According to DFT (PBE), orthorhombic Cu1 Ni2 Sn1 (space group Amm2, no. 38) (at 1.5 GPa) has a volume of 13.3 Å³ per atom. Experiment gives Cu1 Ni2 Sn1 (Fm-3m) at ambient pressure a volume of 13.05 Å³/atom (diffraction).

According to SevenNet-0 (machine-learned potential), tetragonal Li2 S4 Sn1 Zn1 (space group I-4, no. 82) has a volume of 21.9 Å³ per atom.